monoclinic indium(II) selenide, 2D sheet, 1L by LDA -> electron affinity (EA) 3.9 eV [experiment: InSe (layered, R3m): electron affinity = 4.45 eV (few layers)]
hexagonal gallium monotelluride, 2D sheet, thickness of 3 layers by PBE+D3(BJ) -> electron affinity (EA) 4.2 eV
GaAlPSb (R3m), (112̄0) surface, d_slab = 4.1 Å by PBE+D3 -> electron affinity (EA) 3.7 eV
GaAlN2 (P3m1), (11-20) surface, 4.7 Å film by vdW-DF -> electron affinity (EA) 3.8 eV
Ga₆TeSe₅, 2D sheet by HSEsol (remark: doubtful) -> electron affinity (EA) 3.2 eV
ZrSnN₂Cl₂ (C2/m), 2D sheet, 1L by optB88-vdW -> electron affinity (EA) 6.2 eV
HfPt₃Se₈ (P2/m), 2D sheet, thickness of 2 layers by PBE+D3(BJ) -> electron affinity (EA) 4.7 eV
CuGaSSe (Cc), (010) surface, d_slab = 3.9 Å by PBE -> electron affinity (EA) 3.7 eV
gamma-tin difluoride, (001) surface, d_slab = 8.2 Å by HSE06 -> electron affinity (EA) 1.8 eV
K5Ba2Sb3 (I4/mmm), (100) surface, 11.6 Å film by PBEsol -> electron affinity (EA) 2.2 eV
zirconium(IV) silicate, (001) slab, thickness: approx. 8 Å by PBE -> electron affinity (EA) 3.2 eV
wurtzite cadmium(II) telluride (P6₃mc), (101̄0) surface, d_slab = 8.1 Å by PBE -> electron affinity (EA) 4.0 eV [experiment: CdTe (cubic, F-43m): electron affinity = 4.28 eV]